Calculated properties

According to PBEsol+U, the TiHfSr2O6(100) surface (I4/m) (8.3 Å thick film) (remark: doubtful: it includes the strain energy of another functional's geometry) has a surface formation energy of 1.4 J/m².
According to PBEsol, the Hg3Cd2SeTe4(100) surface (Imm2) (9.1 Å thick film) has a surface formation energy of 0.2 J/m².
According to SCAN, a substitutional S impurity at the As site (next to 1 B) in AlBAs2 (R3m) (1 of 14 replaced) (remark: doubtful: it includes the strain energy of another functional's geometry) has a substitution energy E_sub of -0.5 eV.
At the revPBE+D3(BJ) level, the Ga3InP2As2(010) surface (Cm) (6.0 Å thick film) shows an electron affinity (EA) of 4.6 eV.
At the PBEsol level, a substitutional C impurity at the N site (site 4 of 4) in GaAl2In3N6 (Cm) (1 of 24 replaced) shows a lattice parameter along the a axis of 5.745 Å, a cell length b of 9.943 Å, a unit-cell edge length c of 5.829 Å, an average nearest-neighbor distance at the 4-coordinate dopant site of 2.069 Å and a change in average atomic volume of 0.403 %.
At the PBE level, a neutral Sn monovacancy in Sn3HfC4 (P-43m) (32-atom host supercell, chemical potentials taken from the elemental phases) shows a formation enthalpy of 6.3 eV.
According to r²SCAN, Bi substituting for Sn in ε-Cu3Sn (Pmmn) (12.5% Bi) has a lattice parameter along the a axis of 4.287 Å, a cell length b of 5.511 Å, a unit-cell edge length c of 4.838 Å, an average nearest-neighbor distance at the 12-coordinate dopant site of 2.837 Å and a change in average atomic volume of 1.574 %.
According to PBEsol, the NaCl-type SrSe(110) surface (8.8 Å thick film) has a surface formation energy of 0.8 J/m².
According to HSE06@PBE, the (11-20) surface of GaAlO3 (R3m) (10.8 Å film) has an ionization potential (IP) of 8.1 eV.
At the PBE level, RhPtO4 (Pmmm) shows a density of states within about 0.4 eV of the Fermi energy of 0.578 states/eV per atom.
According to PBEsol, an ultrathin sheet of In6Se3Te2S has a lattice parameter along the a axis of 7.038 Å, a mean nearest-neighbor separation of 2.636 Å, a thickness between the outermost atoms of 5.529 Å and an average distance from In to its 4 nearest neighbors of 2.707 Å.
According to PBE+D3(BJ), TiHf2S6 (C2/m) has a formation enthalpy of -1.6 eV per atom.
At the r²SCAN level, a neutral Ti self-interstitial in Sn2TiS4Se2 (P3m1) (36 atoms per supercell) (remark: doubtful: the moment doesn't fit the electron count, so bands are partly filled on this k-mesh) shows a computed widest gap in the density of states around E_F of 0.307 eV and a computed energy gap between occupied and unoccupied states of 0.000 eV.
At the revPBE level, cubic AlSb shows a frequency of the highest optical mode at Γ in the computed cell of 328.1 1/cm.
At the r²SCAN+D4 level, the hexagonal CdTe(10-10) surface (11.9 Å thick film) shows a computed energy gap of 1.7 eV. Experimentally, CdTe (P63mc) has a band gap of 1.47 eV (film, UV-Vis absorption).
According to LDA, ZrHfS2Te2 (P3m1) has a density of states within about 0.4 eV of the Fermi energy of 0.239 states/eV per atom.